{"compound": "L12 AuCu3", "system": "pressurized to 8 GPa", "method": "LDA", "volume per atom [Å³/atom]": 12.0, "experiment": "AuCu3 (Pm-3m) at ambient pressure: volume 13.08 Å³/atom (diffraction)"}
{"compound": "antifluorite Rb2Se", "space_group": "Fm-3m", "method": "r2SCAN", "volume per atom [Å³/atom]": 43.5, "experiment": "volume 42.97 Å³/atom (diffraction)"}
{"compound": "VZn3", "space_group": "Pm-3m", "method": "LDA", "volume per atom [Å³/atom]": 12.8, "experiment": "volume 14.24 Å³/atom (diffraction)"}
{"compound": "TaCo2Ag", "space_group": "P4/mmm", "method": "MACE-MPA-0 (machine-learned potential)", "volume per atom [Å³/atom]": 13.7}
{"compound": "SnSiO4", "space_group": "I41md", "method": "rigid-ion Morse (force field)", "volume per atom [Å³/atom]": 10.2}
{"compound": "TaNbC", "space_group": "P3m1", "method": "PBEsol", "volume per atom [Å³/atom]": 13.7}
{"compound": "LiAlGeO4", "space_group": "I-4", "method": "PBEsol", "volume per atom [Å³/atom]": 12.2, "experiment": "LiAlGeO4 (R-3): volume 11.98 Å³/atom (diffraction)"}
{"compound": "hcp Cd", "system": "(10-10) biaxial strain, ε = -1.5%", "method": "PBEsol", "volume per atom [Å³/atom]": 20.4, "experiment": "unstrained Cd (P63/mmc): volume 21.59 Å³/atom (diffraction)"}
{"compound": "Ge3Si", "space_group": "P-4m2", "system": "(001) biaxial strain, ε = -3%", "method": "vdW-DF-cx", "volume per atom [Å³/atom]": 21.8}
{"compound": "hexagonal close-packed Lu", "method": "PBE", "volume per atom [Å³/atom]": 29.1, "experiment": "volume 29.69 Å³/atom (diffraction)"}
{"compound": "HfZrW2N4", "space_group": "I-4m2", "method": "r2SCAN", "volume per atom [Å³/atom]": 10.9}
{"compound": "zincblende BP", "space_group": "F-43m", "method": "LDA", "volume per atom [Å³/atom]": 11.3, "experiment": "volume 11.77 Å³/atom (diffraction)"}
{"compound": "TiAl", "space_group": "P-3m1", "method": "PBEsol", "volume per atom [Å³/atom]": 16.4}
{"compound": "Ruddlesden-Popper Sr2TiO4", "space_group": "I4/mmm", "system": "pressurized to 4 GPa", "method": "PBEsol", "volume per atom [Å³/atom]": 13.1, "experiment": "Sr2TiO4 (I4/mmm) at ambient pressure: volume 13.58 Å³/atom (diffraction)"}
{"compound": "α-BeSO4", "system": "(001) biaxial strain, ε = -1%", "method": "LDA", "volume per atom [Å³/atom]": 11.1, "experiment": "unstrained BeSO4 (I-4): volume 11.59 Å³/atom (diffraction)"}
{"compound": "K4ClF3", "space_group": "Pm-3m", "method": "PBE", "volume per atom [Å³/atom]": 23.9}
{"compound": "Hf2NbCN2", "space_group": "I4mm", "method": "PET-OMAD-S (machine-learned potential)", "volume per atom [Å³/atom]": 11.4}
{"compound": "B1 PbSe", "system": "(111) biaxial strain, ε = -0.5%", "method": "PBE", "volume per atom [Å³/atom]": 29.8, "experiment": "unstrained PbSe (Fm-3m): volume 28.67 Å³/atom (298 K, diffraction)"}
{"compound": "AgAuS", "space_group": "Cmcm", "method": "LDA", "remark": "doubtful: it relaxed to a cell whose proportions differ from the given one's by over 8%", "volume per atom [Å³/atom]": 18.3}
{"compound": "Cd2AuSn", "space_group": "F-43m", "method": "PBEsol", "volume per atom [Å³/atom]": 21.4}
{"compound": "SiGeO4", "space_group": "I41md", "method": "PET-OMAD-S (machine-learned potential)", "volume per atom [Å³/atom]": 8.6}
{"compound": "L10 NiCu", "space_group": "P4/mmm", "method": "MACE-MPA-0 (machine-learned potential)", "volume per atom [Å³/atom]": 11.5}
{"compound": "4H-Ag", "space_group": "P63/mmc", "system": "at 2.5 GPa", "method": "LDA", "volume per atom [Å³/atom]": 16.0, "experiment": "Ag (P63/mmc) at ambient pressure: volume 18.04 Å³/atom (diffraction)"}
{"compound": "wurtzite GaN", "space_group": "P63mc", "system": "-3% uniaxial strain along [0001]", "method": "AM05", "volume per atom [Å³/atom]": 11.3, "experiment": "unstrained GaN (P63mc): volume 11.52 Å³/atom (diffraction)"}
{"compound": "PbFCl-type SrFBr", "method": "PET-OMAD-S (machine-learned potential)", "volume per atom [Å³/atom]": 21.2}
{"compound": "rocksalt NaF", "system": "(001) biaxial strain, ε = -0.5%", "method": "PBEsol", "volume per atom [Å³/atom]": 12.4, "experiment": "unstrained NaF (Fm-3m): volume 12.49 Å³/atom (341 K, diffraction)"}
{"compound": "L12 ScAl3", "space_group": "Pm-3m", "system": "at 15 GPa", "method": "LAK", "volume per atom [Å³/atom]": 15.2}
{"compound": "antifluorite K2Te", "system": "(001) biaxial strain, ε = +1%", "method": "PBEsol", "volume per atom [Å³/atom]": 44.5, "experiment": "unstrained K2Te (Fm-3m): volume 46.50 Å³/atom (diffraction)"}
{"compound": "half-Heusler LiZnAs", "space_group": "F-43m", "system": "at 8 GPa", "method": "r²SCAN+rVV10", "volume per atom [Å³/atom]": 15.3}
{"compound": "Al", "space_group": "Fm-3m", "system": "at 3 GPa", "method": "r2SCAN", "volume per atom [Å³/atom]": 15.5, "experiment": "Al (Fm-3m) at ambient pressure: volume 16.41 Å³/atom (diffraction)"}
{"compound": "beta-CsCl", "method": "PBE", "volume per atom [Å³/atom]": 45.4, "experiment": "volume 43.24 Å³/atom (diffraction)"}
{"compound": "SiSn", "space_group": "P-6m2", "system": "(0001) biaxial strain, ε = -2.4%", "method": "TPSS", "volume per atom [Å³/atom]": 26.6}